Computed values

At the RPA@r2SCAN level, MgCdAl4O8 (F-43m) shows a ΔH_mix relative to CdAl2O4 (Fd-3m) and MgAl2O4 (Fd-3m) of 21.40 meV/atom. At the DFT (PBEsol) level, Al2As2GaSb (I-4m2, no. 119) (+2.25% uniaxial strain along [100]) shows an atomic volume of 25.2 Å³ per atom. At the DFT (LDA) level, LiSrP (P-6m2) (+1.2% biaxial strain in the (11-20) plane) shows a strain energy of 1.982 meV/atom and a half-trace of the in-plane stress tensor (compression negative) of 1.320 GPa. At the GW (G₀W₀@r2SCAN) level, ordered Cd0.5Mg0.5S0.5Se0.5 (Cm, no. 8) shows a theoretical band gap Eg of 3.09 eV. According to MACE-MPA-0 (machine-learned potential), BaBrPtSr (P2_1/m, no. 11) has a softest optical mode frequency at q = 0 (negative if unstable) of 39.49 cm⁻¹. According to PET-OMat-S (machine-learned potential), Ni2PdSn (P63/mmc) has an elastic constant C44 of 25.63 GPa, a ν_VRH of 0.422, a speed of sound (longitudinal, polycrystalline) of 4.268 km s⁻¹, a transverse acoustic velocity vT in polycrystalline form of 1.571 km s⁻¹ and a ΘD (elastic) of 216.2 K. At the DFT (PBEsol) level, MgCdZn3S5 (R3m) (-2% uniaxial strain along [1-100]) shows a c lattice constant of 48.23 Å, a theoretical density of 3.945 g/cc, an average nearest-neighbor distance ⟨dNN⟩ of 2.344 Å, a shortest S nearest-neighbour distance of 2.306 Å, a distance from S to its farthest first-shell neighbor of 2.505 Å and a mean ε_trans of 0.640 %. At the PET-OMat-S (machine-learned potential) level, Ca2CdRh3 (R-3m, no. 166) shows a Voigt–Reuss–Hill shear modulus of 38.70 GPa, a Young's modulus (Voigt–Reuss–Hill average) of 102.4 GPa, an elastic constant C11 of 156.3 GPa, an elastic constant C12 of 76.18 GPa, an elastic constant C13 of 60.98 GPa and an elastic constant C33 of 162.1 GPa. At the r2SCAN+D3(BJ)-ATM level, Y2InGaN4 (Amm2) shows an atomic volume of 15.6 Å³ per atom. At the DFT (r2SCAN) level, Pd3Ti5 (P4/mmm, no. 123) shows an atomic volume of 15.8 Å³ per atom. At the r2SCAN+D3(BJ)-ATM level, AlLi2O4Rh (P2/m, no. 10) shows a conduction-band effective mass of 1.07 m₀. According to DFT (PBEsol), ordered Cd0.25Hg0.75S (P-43m, no. 215) has a Γ-point frequency of the computational cell's topmost phonon branch of 278.1 cm⁻¹ and a ΔH_mix relative to CdS (F-43m) and HgS (F-43m) of 3.011 meV/atom. According to DFT (r2SCAN), Al2As2GaP (I-4m2, no. 119) (-1% uniaxial strain along [001]) has a softest optical mode frequency at q = 0 (negative if unstable) of 95.63 cm⁻¹, an orientation-averaged phonon thermal conductivity at 300 K of 36.56 W/m·K, a lattice thermal conductivity perpendicular to the c axis at 300 K of 40.96 W/m·K and an average lattice thermal conductivity of the isotopically pure crystal at 300 K of 37.15 W/m·K. At the DFT (r2SCAN) level, InN3Sc2 (Immm, no. 71) (+0.8% biaxial strain in the (010) plane) shows a cell parameter a of 3.264 Å, a b-axis length of 4.540 Å, a c lattice constant of 9.720 Å, a theoretical density of 5.689 g/cc, an average nearest-neighbor distance ⟨dNN⟩ of 2.249 Å and a shortest N nearest-neighbour distance of 2.239 Å. According to DD-RSH-CAM, Ag2BGaSSe3 (P1, no. 1) (+1% biaxial strain in the (001) plane) has a theoretical smallest direct gap of 2.482 eV. According to hybrid DFT (HSE06), AsPSiZn (I2_12_12_1, no. 24) has a theoretical band gap Eg of 1.81 eV. According to r2SCAN+D3(BJ), indium niobate (Pnc2, no. 30) (+2.4% biaxial strain in the (001) plane) has a theoretical band gap Eg of 3.58 eV. At the DFT (r2SCAN) level, BiBrCaS2 (C2/m, no. 12) (+1% biaxial strain in the (010) plane) shows a low-frequency dielectric constant of 19.0. According to SCAN, As2BGa2Sb (P3m1, no. 156) has a hole eff. mass (directional harmonic avg.) of 0.135 m₀. According to hybrid DFT (HSE06), NOP (P3_2, no. 145) (remark: doubtful: it includes the strain energy of another functional's geometry) has a heat of formation of -1.27 eV/atom. In experiments on NOP (alloy, I-42d), the formation enthalpy is -371.7 kJ/mol (298 K, high-temperature solution calorimetry in sodium molybdate melt). According to optB88-vdW, HfS2SnTe2 (P3m1, no. 156) has a theoretical band gap Eg of 0.00 eV. According to DFT (LDA), MoNb2V (C2, no. 5) (remark: doubtful: it includes the strain energy of another functional's geometry) has a ΔH_mix relative to V3Mo (Immm) and Nb3Mo (Immm) of 38.33 meV/atom. At the DFT (PBEsol) level, NbNiTa (Fmmm, no. 69) shows a speed of sound (longitudinal, polycrystalline) of 5.173 km s⁻¹, a transverse acoustic velocity vT in polycrystalline form of 2.520 km s⁻¹ and a ΘD (elastic) of 340.0 K. According to PET-MAD-S 1.6 (machine-learned potential), AsGeSbZn (Cc, no. 9) has a heat of formation of -0.13 eV/atom.